V4MoCAs4 [P3m1] by DFT-PBE → volume 14.1 Å^3/atom
WMo3 [Pmma], +1.2% uniaxial strain along [001] by PET-MAD-S 1.6 (machine-learned potential) → volume 15.9 Å^3/atom
trigonal ordered Ge₀.₈₇₅Sn₀.₁₂₅ [P3m1] by DFT-PBEsol → volume 24.3 Å^3/atom
trigonal MoSTe [P3m1] by PBE+D3(BJ) → volume 20.4 Å^3/atom
trigonal ordered Ga₀.₅Al₀.₅Bi [P3m1] by WC → volume 32.5 Å^3/atom
monoclinic MnCuB₈ [C2/m], P = 6 GPa by DFT-PBEsol → volume 7.5 Å^3/atom
hexagonal MoSeTe [P6₃mc] by PBE+D3(BJ) → volume 21.7 Å^3/atom
rhombohedral ordered LiTa₀.₅Nb₀.₅O₃ [R3], +0.75% (10-10) biaxial strain by RPBE → volume 12.0 Å^3/atom
orthorhombic KLaSi₄ [Pmmm] by PET-MAD-S 1.6 (machine-learned potential) → volume 26.3 Å^3/atom
tetragonal Na₂Ni₂CS [P4mm], -1% (001) biaxial strain by DFT-PBEsol → volume 17.0 Å^3/atom
rhombohedral ordered Sn₁.₅Ge₁.₅N₄ [R3] by DFT-PBEsol → volume 13.0 Å^3/atom
rhombohedral yttrium oxide fluoride, -1.2% (0001) biaxial strain by PET-MAD-S 1.6 (machine-learned potential) → volume 13.0 Å^3/atom [measured: unstrained YOF (R-3m): volume 13.10 Å³/atom (diffraction)]
WVO4 [Cmmm], -1.2% uniaxial strain along [100] by WC → volume 10.4 Å^3/atom
ScAlN2 [P4/mmm], +2.4% biaxial strain in the (100) plane by revPBE → volume 10.7 Å^3/atom
cubic perovskite cesium lead tribromide, P = 3 GPa by revPBE+SOC → volume 39.4 Å^3/atom [measured: CsPbBr3 (Pm-3m) at ambient pressure: volume 40.45 Å³/atom (diffraction)]
tetragonal InSi₂SbO₈ [I-4m2] by PET-MAD-S 1.6 (machine-learned potential) → volume 10.7 Å^3/atom
tetragonal rutile stannic oxide by RPBE → volume 13.3 Å^3/atom [measured: volume 11.92 Å³/atom (diffraction)]
hexagonal trilithium antimonide by PBE+D3 → volume 19.0 Å^3/atom [measured: volume 19.88 Å³/atom (diffraction)]
trigonal Cs₂TiWCl₆ [P-3m1] by DFT-PBE → volume 28.2 Å^3/atom
rhombohedral Ta₄Mo₂RuCo [R-3m], +2% (0001) biaxial strain by DFT-PBEsol → volume 15.9 Å^3/atom
tetragonal Pb₂GaSbO₆ [P4/mmm], +2.25% uniaxial deformation along [110] by DFT-PBEsol → volume 12.7 Å^3/atom
trigonal ZrWSe₂Te₂ [P3m1] by PBE+D3(BJ) → volume 23.9 Å^3/atom
trigonal In₅AlP₅As [P3m1], +2.4% uniaxial deformation along [1-100] by DFT-PBEsol → volume 25.2 Å^3/atom
cubic CsRbTeI₆ [F-43m] by DFT-PBE → volume 48.0 Å^3/atom
Ba2ScTaO6 [Amm2], +1% uniaxial strain along [010] by PET-MAD-S 1.6 (machine-learned potential) → volume 14.2 Å^3/atom
SnMoS4 [P-6m2] by PET-OMat-S+D3(BJ) (machine-learned potential) → volume 19.6 Å^3/atom
double perovskite barium zinc tungstate by DFT-PBEsol → volume 13.4 Å^3/atom [measured: volume 13.37 Å³/atom (diffraction)]
As2P5I3 [Cm], at 8 GPa by PBE+D3(BJ) → volume 20.4 Å^3/atom
trigonal ordered Ga₀.₇₅Al₀.₂₅As [P3m1], +1.5% uniaxial deformation along [0001] by GFN1-xTB (tight binding) → volume 23.6 Å^3/atom
Eu4Pd13Au9 [P-6m2] by PBE+U → volume 20.6 Å^3/atom
WRuO4 [P-421m] by DFT-PBE → volume 11.1 Å^3/atom
trigonal Ga₄N₃As [P3m1], +1.5% uniaxial deformation along [1-100] by DFT (LDA) → volume 13.5 Å^3/atom